PET-OMAD-S (machine-learned potential) predicts that Si5Ge3 (space group P-43m) has a bulk modulus of 80 GPa.
WC gives HfZr2TiO8 (space group C222, no. 21) a volume of 13.5 Å³ per atom.
HSE06@PBE predicts that the (11-20) surface of ZnSiN2 (space group R3m) (4.6 Å film) has an ionization energy of 6.56 eV.
SevenNet-0 (machine-learned potential) gives VCrSe2 (space group P-3m1) (remark: not the ground state) an elastic constant C44 of 50.95 GPa, a Poisson's ratio (Hill average) of 0.159, a longitudinal speed of sound in a polycrystal of 3.587 km/s, a transverse speed of sound in a polycrystal of 2.284 km/s and an elastic Debye temperature of 286.1 K.
PBE0 gives ScInN2(110) (space group P4/mmm, no. 123) (9.1 Å film) (remark: doubtful: the step to a band edge, which was taken from another method's bands, may not hold here) a calculated band gap of 1.64 eV.
PBEsol predicts that SrZn2N2(110) (space group P2/m, no. 10) (5.1 Å film) has a surface energy of 0.19 J/m².
LDA predicts that NiAl(10-10) (space group R-3m, no. 166) (7.0 Å film) (remark: doubtful: it includes the strain energy of another functional's geometry) has a surface energy of 1.60 J/m².
WC gives the point defect V_Hf (q = 0) in HfO2 (space group Pca2_1, no. 29) (24-atom cell, O-rich) (remark: doubtful: it includes the strain energy of another functional's geometry) a formation energy of 5.41 eV.
HSEsol gives the (111) surface of diamond cubic Si (space group Fd-3m) (9.5 Å film, hydrogen-capped) a calculated band gap of 1.73 eV. Experimentally, bulk Si (crystalline, Fd-3m) has a band gap of 1.1 eV.
HSEsol predicts that PbBiFeZrO6 (space group Imm2, no. 44) has a magnetic moment of 0.50 μB per atom.
PBE predicts that LaB5C(110) (space group P4mm, no. 99) (8.8 Å film) has a mean distance to the nearest neighbour of 1.816 Å, a distance between the film's outermost nuclei of 7.663 Å and a shortest distance between two atoms of 1.568 Å.
PBEsol gives the point defect Sb_Zr (site 2 of 2) in Zr3SiO8 (space group Cmmm, no. 65) (1 in 6) a calculated widest gap near the Fermi level of 0.940 eV and a calculated gap between filled and empty levels of 0.000 eV.
r²SCAN gives SnSiO4(010) (space group Pc, no. 7) (10.7 Å film) an electron affinity of 5.04 eV.
PBEsol gives IrRhPd2(010) (space group C2/m, no. 12) (5.4 Å film) a work function of 5.08 eV.
MACE-MPA-0+D3(BJ) (machine-learned potential) gives the point defect Si_P in SbPO4 (space group P2_1/m, no. 11) (1 in 4) a substitution energy of -0.03 eV.
LDA predicts that SnSi2CGe2 (space group Imm2) has a density of states within about 0.2 eV of the Fermi level of 0.201 states/eV per atom.
r²SCAN gives the point defect V_Si (q = 0) (site 1 of 3) in Ge3Si3C2 (space group P3m1, no. 156) (32-atom cell, from the pure elements) a formation energy of 2.35 eV.
LDA predicts that Bi substituting for Si (site 1 of 3) in SnSiGe2 (space group Pm) (1 in 6) (remark: doubtful) has a substitution energy of 0.90 eV.
PBEsol predicts that MgZnO2(110) (space group P4/mmm, no. 123) (12.7 Å film) has a surface energy of 0.87 J/m².
SCAN predicts that a (110) film of InSb (about 9 Å thick, with As for the outermost Sb) has an ionization energy of 4.87 eV.
PBE0@PBE predicts that a sheet of W2Mo2S7Se (space group Pm, no. 6) (2 layers) has a calculated smallest direct gap of 2.665 eV.
LDA gives WMoN(11-20) (space group R3m, no. 160) (4.3 Å film) a work function of 4.48 eV.
PBEsol gives Si2CGe (space group P1) a density of states within about 0.4 eV of the Fermi level of 0.177 states/eV per atom.
rigid-ion Morse (force field) gives cubic SrTiO3 a volume of 12.1 Å³ per atom. Experimentally, it has a volume of 11.91 Å³/atom (diffraction).